Computed values

Formula & Symmetry & Case & Theory & Volume per atom [Å³/atom] & measured \\
\hline
LaGaSi & Pmmm & - & r2SCAN+SOC & 22.5 & - \\
Ru2PtNi & Cmmm & +0.8% biaxial strain in the (100) plane & MACE-MPA-0 (machine-learned potential) & 13.8 & - \\
Y$_5$In & P4/mmm & - & DFT-HSE06 & 31.4 & - \\
CrB-type TaB & - & +1.5% uniaxial strain along [001] & DFT-r2SCAN & 11.3 & unstrained TaB (Cmcm): volume = 11.21 Å³/atom (diffraction) \\
TaSi2 & Fddd & - & DFT-HSE06 & 14.6 & TaSi2 (P6422): volume = 14.47 Å³/atom (diffraction) \\
MgCN2 & R-3m & +1.5% biaxial strain in the (0001) plane & DFT-r2SCAN & 11.1 & - \\
In$_4$AlSb$_3$P$_2$ & Cm & +1% biaxial strain in the (001) plane & r2SCAN+D4 & 29.9 & - \\
Si & Cmmm & - & DFT (LDA) & 14.5 & Si (Fd-3m): volume = 20.02 Å³/atom (298 K, diffraction) \\
SrPdAuSi$_2$ & I$\bar{4}$m2 & +2.4% uniaxial strain along [110] & DFT-PBEsol & 18.8 & - \\
Ti$_3$Fe$_2$Zn & P4/mmm & at 2.5 GPa & r2SCAN+rVV10 & 13.2 & - \\
Sr2LaAgF8 & I4/mmm & - & DFT-PBEsol & 15.8 & - \\
Al$_2$PAs & R$\bar{3}$m & - & PET-OMat-S (machine-learned potential) & 17.5 & - \\